Simulation summary

At the PET-OMat-S (machine-learned potential) level, rock-salt CrN (space group Fm-3m) (remark: not the ground state) shows a shear modulus (Hill average) of 136.0 GPa, a Young's modulus (Hill average) of 332.8 GPa, an elastic constant C11 of 452.7 GPa, an elastic constant C12 of 74.20 GPa, an elastic constant C44 of 108.8 GPa and a Poisson's ratio (Hill average) of 0.223. Experiment gives it a Young's modulus of 400 GPa (298 K). Experiment gives CrN (Fm-3m) a C11 of 540 GPa (film, X-ray diffraction strain analysis of a polycrystalline coating) and a Poisson's ratio of 0.22 (film). According to DFT (PBEsol), zinc-blende GaP (space group F-43m) has a shear modulus (Hill average) of 53.08 GPa, a Young's modulus (Hill average) of 131.8 GPa, an elastic constant C11 of 134.5 GPa, an elastic constant C12 of 60.09 GPa and an elastic constant C44 of 67.34 GPa. When it is measured, the shear modulus is 56 GPa (polycrystal, 298 K), the Young's modulus is 139 GPa (polycrystal, 298 K), the C11 is 141.2 GPa (cubic ZnS structure), the C12 is 62 GPa and the C44 is 70.3 GPa (298 K).